Hf2CaO5 in Cmcm, No. 63, -0.75% biaxial strain in the (001) plane by DFT (LDA) (remark: doubtful) -> me* 2.36 m_e
ordered SnS0.5Se1.5 in Pm, No. 6, +2.4% uniaxial strain along [001], other dimensions held by DFT-HSE06 (remark: doubtful: the k-points may have missed a band edge, or a crossing of bands) -> calculated band gap Eg 1.18 eV
aluminum niobate (AlNbO4) in P2/c, No. 13 by DFT-r2SCAN -> calculated band gap Eg 3.73 eV
sodium bismuth sulfide (NaBiS2) in Fdd2, No. 43 by PET-MAD-S 1.6 (machine-learned potential) -> average volume per atom 23.9 A^3/atom
ordered Cd0.5Zn0.5SnO2 in P4mm, No. 99 by rVV10 -> average volume per atom 16.1 A^3/atom
SnSi2C3 in P3m1, No. 156 by DFT-PBEsol (remark: without LO-TO splitting) -> highest phonon wavenumber at q = 0 (without LO–TO splitting) 866 cm⁻¹
GaB5N4P2 in P3m1, No. 156 by DFT (LDA) (remark: doubtful: it includes the strain energy of another functional's geometry) -> ΔHf 0.07 eV per atom
ordered In0.5Ga0.5N in P3m1, No. 156, at 4 GPa by GW (G₀W₀@PBE) -> calculated band gap Eg 0.93 eV [experiment: In0.5Ga0.5N (alloy, wurtzite, P63mc): band gap = 1.75 eV (film, 295 K, optical absorption)]
Pb4HgSnS6 in P-3m1 by SevenNet-l3i5 (machine-learned potential) -> ΔHf -0.42 eV per atom
ReWO6 in P4/mmm, No. 123 by PET-OMAD-S (machine-learned potential) (remark: without LO-TO splitting) -> highest phonon wavenumber at q = 0 (without LO–TO splitting) 982 cm⁻¹
SnZnCdO4 in Imma, No. 74 by WC -> average volume per atom 13.0 A^3/atom
InTe3 in R3m by PET-MAD-S 1.6 (machine-learned potential) -> ΔHf -0.04 eV per atom